Computed values

## Cd₂SSe₃Zn₂ in R3m
Stillinger-Weber (force field) results
remark: without LO-TO splitting
highest optical phonon frequency at Γ: 417 cm⁻¹

## CsCl-type ScZn
PET-OMAD-S (machine-learned potential) results
atomic volume: 18 Å3/atom
experimental value: volume 18.80 Å³/atom (diffraction)

## GeHf₂SiTa₂ in P4mm
PET-MAD-S 1.6 (machine-learned potential) results
formation energy per atom: -0.3 eV/atom

## Mn₂RuSc₂Sn in C2/m
r²SCAN+rVV10 results
net magnetic moment μ: 1.2 μB per atom

## Ge₃Mo₂Si₅W₂ in P4mm
DFT-LDA results
atomic volume: 14 Å3/atom

## BGa₃In₂N₆ in Pmm2
PET-MAD-S 1.6 (machine-learned potential) results
remark: without LO-TO splitting
highest optical phonon frequency at Γ: 910 cm⁻¹

## Al₃As₄Ga₅Sb₄ in Amm2, +1.5% [100] uniaxial strain
PET-OMat-S (machine-learned potential) results
lowest q = 0 optical phonon frequency ν_opt (minus sign if imaginary): 50.71 cm⁻¹

## ordered Ge₀.₂₅Si₀.₇₅ in P3m1, under an applied pressure of 4 GPa
DFT (PBEsol) results
atomic volume: 20 Å3/atom

## Tl4Au4Se2TeS in Imm2
HSE06 hybrid DFT results
density: 8.563 g/cm³
average nearest-neighbour interatomic distance: 2.668 Å
a: 6.706 Å
b-axis length: 14.34 Å
unit-cell edge length c: 7.754 Å
average distance from the Tl site to its first coordination shell: 3.682 Å

## Mo2P3 in P-6m2
DFT-LDA results
calculated band gap E_g: 0.0 eV

## NbSi in P2₁3
r2SCAN meta-GGA results
density: 6.263 g/cm³
average nearest-neighbour interatomic distance: 2.556 Å
a: 5.044 Å
minimum distance from Nb to any other atom: 2.556 Å

## Pd₇Sr in Fm3̄m
r2SCAN meta-GGA results
electron-phonon coupling constant λ: 0.312
electron mean free path λ (300 K): 6.224 nm

## Pd₂Zn₃ in R3̄m
PET-MAD-S 1.6 (machine-learned potential) results
VRH shear modulus G: 24.41 GPa
aggregate Young's modulus Y (VRH): 68.52 GPa
elastic stiffness constant C11: 209.2 GPa
elastic stiffness constant C12: 94.43 GPa
elastic stiffness constant C13: 71.18 GPa
elastic stiffness constant C33: 180.8 GPa

## Al₂PtRhTi₂ in P6̄m2
SevenNet-l3i5 (machine-learned potential) results
VRH shear modulus G: 27.67 GPa
aggregate Young's modulus Y (VRH): 78.92 GPa
elastic stiffness constant C11: 238.1 GPa
elastic stiffness constant C12: 187.8 GPa
elastic stiffness constant C13: 123.4 GPa
elastic stiffness constant C33: 257.6 GPa

## Al2InB2As5 in Cm
r²SCANh results
E_mix (ref. Al₃B₂As₅ and In₃B₂As₅, both Imm2): 6.652 meV atom⁻¹

## AgBa₂O₄ in I4/mmm
r2SCAN meta-GGA results
ab-plane electron-phonon resistivity at room temperature: 18.71 μΩ cm
electron-phonon coupling constant λ: 0.237
electron mean free path λ (300 K): 12.10 nm

## Ag₄AuSn in C2, -1.2% [001] uniaxial strain
PET-MAD-S 1.6 (machine-learned potential) results
atomic volume: 18 Å3/atom

## AgH₆RhZn in F4̄3m
DFT (PBEsol) results
electron effective mass: 0.55 m₀

## ordered MgS₀.₂Te₀.₈ in I4̄m2
DFT-LDA results
electron effective mass: 0.21 m₀

## Cs2CdZrO4 in I-4
MACE-MPA-0 (machine-learned potential) results
remark: without LO-TO splitting
highest optical phonon frequency at Γ: 715 cm⁻¹

## N₉Sb in R3̄, under an applied pressure of 2 GPa
PET-OMat-S+D3(BJ) (machine-learned potential) results
atomic volume: 13 Å3/atom

## CsMg4As3 in P4/mmm
DFT (PBEsol) results
lowest q = 0 optical phonon frequency ν_opt (minus sign if imaginary): 37.71 cm⁻¹

## YSc2GaN4 in Pm
MVS results
hole effective mass m_h* harmonically averaged over directions: 0.622 m₀

## BaCaO₆RuSr in I4̄
HSE06 hybrid DFT results
remark: doubtful
calculated band gap E_g: 0.6 eV

## AgAu₂Cu in Cmmm
PET-OMAD-S (machine-learned potential) results
compression modulus: 144 GPa

## delafossite YCuO2 in R-3m
PET-OMat-S+D3(BJ) (machine-learned potential) results
κ_l,avg (300 K): 17.56 W/(m·K)
lattice contribution to the thermal conductivity normal to the c axis at room temperature: 15.15 W/(m·K)
lattice thermal conductivity κ_L along c at room temperature: 22.38 W/(m·K)
κ_l,avg (300 K, no isotope scattering): 17.73 W/(m·K)

## AuPd₂Pt in P4/mmm
r2SCAN meta-GGA results
ρ_0λ within the basal plane: 6.472 10⁻¹⁶ Ω m²
ρλ along the c-axis: 6.560 10⁻¹⁶ Ω m²

## B₄TaTi in Pmmm, 1/1 superlattice
DFT (PBEsol) results
longitudinal wave speed c_L in a polycrystal: 8.543 km/s
polycrystalline transverse sound velocity: 5.409 km/s
elastic Debye temperature θ_D: 861.3 K

## Ag₂Ga₂Mg₂S₃Se₃ in P1
DFT (PBEsol) results
longitudinal wave speed c_L in a polycrystal: 4.286 km/s
polycrystalline transverse sound velocity: 1.941 km/s
elastic Debye temperature θ_D: 228.5 K

## monoclinic aluminium niobate
DFT (PBEsol) results
remark: without LO-TO splitting
highest optical phonon frequency at Γ: 921 cm⁻¹

## CN₂Nb₃V in Immm
HSE03 results
mean density of states in a window of roughly ±0.2 eV centred on E_F: 0.436 states/eV per atom

## HfPdSi in P6̄2m
r2SCAN meta-GGA results
remark: without LO-TO splitting
highest optical phonon frequency at Γ: 355 cm⁻¹